Simulation summary

compound, symmetry, system, functional, remark, result, observed
CaSrTi2O6, P4/mmm, external pressure of 6 GPa, r2SCAN meta-GGA, doubtful, hole mass (harmonic mean over directions) 1.129 m_e, -
hcp Nb, -, -, GGA-PBE, -, lowest optical phonon at the zone centre (negative if imaginary) -72.27 cm⁻¹, -
Ba2FeTaO6, P4/mmm, in the unit cell of Ba2ScTaO6, revPBE, -, density of states within about 0.2 eV of the Fermi level 0.209 states/eV per atom; spin polarisation near the Fermi level -57.11 %; largest spin moment on one atom 3.663 μB, -
OsAs2, Pnnm, in the unit cell of FeAs2, r2SCAN meta-GGA, -, elastic Debye temperature 494.2 K, -
Sn3Si4Ge7, R3m, R3m order with 14% unlike pairs, GFN1-xTB (tight binding), -, energy relative to the R3m order with 29% unlike pairs 9.792 meV/atom, -
InBAsP, R3m, -, r2SCAN meta-GGA, -, formation energy 0.2 eV/atom, -
CdZnSi2O6, R3, +4.5% biaxial strain in the (0001) plane, r2SCAN meta-GGA, -, electron effective mass 0.30 m_e, -
ordered Ge0.5Si0.5O2, Pc, "(001) biaxial strain, ε = +1.5%", CHGNet 0.3.0 (machine-learned potential), -, "energy relative to the unstrained cell 1.120 meV/atom; mean in-plane stress, positive in tension 0.755 GPa", -
MnZn4, Im-3m, "+2% uniaxial deformation along [001], cell otherwise fixed", GGA-PBEsol, not the ground state, "largest spin moment on one atom 2.830 μB; energy relative to the unstrained cell 1.214 meV/atom; uniaxial stress, positive in tension 1.185 GPa", -
Co2NBr, P-4m2, -, PET-MAD-S 1.6 (machine-learned potential), -, volume 14 Å³/atom, -
EuCo2Si2, I4/mmm, "-3% biaxial strain in the (001) plane, other dimensions held", GGA-PBE, -, "largest spin moment on one atom 6.386 μB; energy relative to the unstrained cell 28.35 meV/atom; mean in-plane stress, positive in tension -10.41 GPa", -
Fe5CoNi2B8, Pm, uniaxial [100] strain of +1%, GGA-PBEsol, -, volume 8 Å³/atom, -
ZrMoN2, P-6m2, -, r2SCAN meta-GGA, -, volume 11 Å³/atom, -
Ge3Si, R3m, -, DFT-LDA, -, volume 22 Å³/atom, -
CdO, P42/mnm, -, PET-OMat-S (machine-learned potential), -, elastic constant C11 76.14 GPa; elastic constant C12 80.04 GPa; elastic constant C13 82.45 GPa; elastic constant C33 132.8 GPa; elastic constant C44 14.48 GPa, -
BaZrO3, P4mm, in the unit cell of PbZrO3, HSE06 hybrid DFT, -, computed smallest direct gap 4.946 eV, "unstrained BaZrO3 (cubic perovskite, Pm-3m): smallest direct gap = 4.89 eV (UV-visible transmittance)"